Simulation summary

When 87R-silicon carbide (+0.75% strain applied along the [1-100] axis) is calculated with HSE06 hybrid DFT, the volume is 10.3 Å³ per atom. In the lab, unstrained SiC (R3m) shows a volume of 10.35 Å³/atom (diffraction). When TbNiC2 (Amm2) is calculated with GGA-PBEsol, the volume is 11.8 Å³ per atom. We ran r2SCAN meta-GGA on Ag3In (I4/mmm) and found that its volume is 18.4 Å³ per atom. As measured, Ag3In (Pm-3m) has a volume of 17.79 Å³/atom (diffraction). When C2H4S2 (Pna2_1) (under an applied pressure of 4.5 GPa) is calculated with vdW-DF, the volume is 11.7 Å³ per atom.